Crystal; Symmetry; experiment; Theory; c33 [GPa]; c44 [GPa]; c66 [GPa]
scheelite GdLiF₄; -; -; BLYP; 136; 34.5; 26.3
C; Fd3̄m; C44 = 576 GPa (diamond, 300 K); B3LYP; 1107; 581; 581
Ca₄LaO₁₀B₃; Cm; -; vdW-DF3-opt2; 156; 31.3; 46.7
FeTi; Pm3̄m; C44 = 74.9 GPa (B2 (CsCl type), ultrasonic resonance and velocity); PBEsol; 418; 78.2; 78.2
rock-salt MgS; Fm-3m; -; HSE06+D3; 178; 61.2; 61.2
Fe₅Tb₃O₁₂; Ia3̄d; -; B3LYP; 260; 77.1; 77.1
hexagonal WC; P6̄m2; C33 = 972 GPa (single crystal, ultrasonic pulse-echo), C44 = 328 GPa (single crystal, ultrasonic pulse-echo); HSE06; 1067; 342; 264
hexagonal Fe₂P; -; -; r²SCAN+D4; 351; 132; 118
C-type Y₂O₃; -; C44 = 74.6 GPa (single crystal, 295 K, Brillouin spectroscopy); LAK; 219; 74.3; 74.3
helvine (Mn₄Be₃Si₃O₁₂S); -; -; PBEsol; 161; 50.9; 50.9
alpha-Mg; -; C33 = 58.7 GPa (hexagonal, single crystal), C44 = 16.4 GPa (single crystal, 298 K), C66 = 16.9 GPa (hexagonal, single crystal, 298 K); PBEsol; 67.9; 18.8; 17.5
hcp Hf; -; C33 = 200.8 GPa (hcp, single crystal, 173 K, contains 4.1 mass% Zr), C44 = 55.7 GPa (hexagonal, single crystal, 293 K), C66 = 52 GPa (hcp, single crystal, 298 K, contains 4.1 mass% Zr); HSEsol; 216; 74.0; 70.3